Calculated properties

1. BiSb3Te6 [Cm], sheet, 2 layers: r2SCAN calculated smallest direct gap 0.574 eV; vs experimental value: bulk BiSb3Te6 (alloy, R-3m): band gap = 0.17 eV (FTIR absorption edge)
2. CaCu5-type Co5Gd: PBE density of states within about 0.4 eV of the Fermi level 1.363 states/eV per atom, spin polarisation near the Fermi level -69.19 %, largest spin moment on one atom 6.737 μB
3. orthorhombic Ba2CoO4 [Pnma, #62]: r2SCAN (remark: not the ground state) lattice constant a 7.632 Å, lattice constant b 5.874 Å, lattice constant c 10.49 Å; vs experimental value: a = 7.65, b = 5.85, c = 10.337 Å (diffraction, on the paper's own axes)
4. yellow-phase caesium lead iodide (010), film thickness 4.8 Å: revPBE calculated band gap 3.27 eV
5. orthorhombic AgCuS (copper silver sulfide) [Cmcm, #63], zinc incorporated on the copper sublattice, 1 in every 8 substituted: LDA (remark: doubtful: it includes the strain energy of another functional's geometry) substitution energy 0.54 eV
6. monoclinic HfSe4Zr (010) [P21/m, #11], film thickness 4.0 Å: HSE06@PBE electron affinity 3.78 eV
7. trigonal CoCuPt [P3m1, #156], ruthenium incorporated on the cobalt sublattice, doped with 11.1% ruthenium: PBEsol density of states within about 0.4 eV of the Fermi level 1.016 states/eV per atom, spin polarisation near the Fermi level -50.40 %, net spin moment of the cell 16.42 μB, largest spin moment on one atom 1.763 μB
8. h-BN-type magnesia (10-10), film thickness 15.1 Å: HSE06@PBE ionization energy 6.53 eV; vs experimental value: MgO (Fm-3m): ionisation energy = 6.7 eV (MIES)
9. ilmenite-type calcium tin oxide (0001), film thickness 5.1 Å: rigid-ion Morse (force field) surface energy 0.96 J/m2
10. monoclinic Hf4Se10Zr [C2/m, #12]: LDA (remark: doubtful: it includes the strain energy of another functional's geometry) energy of formation -1.38 eV/atom
11. α′-Ag3In (111), film thickness 4.8 Å: LDA (remark: doubtful) work function 4.65 eV
12. monoclinic Cd5STe4 [Cm, #8], neutral sulfur self-interstitial, pure-element reservoirs, 30-atom supercell: MACE-MPA-0 (machine-learned potential) defect formation energy 0.65 eV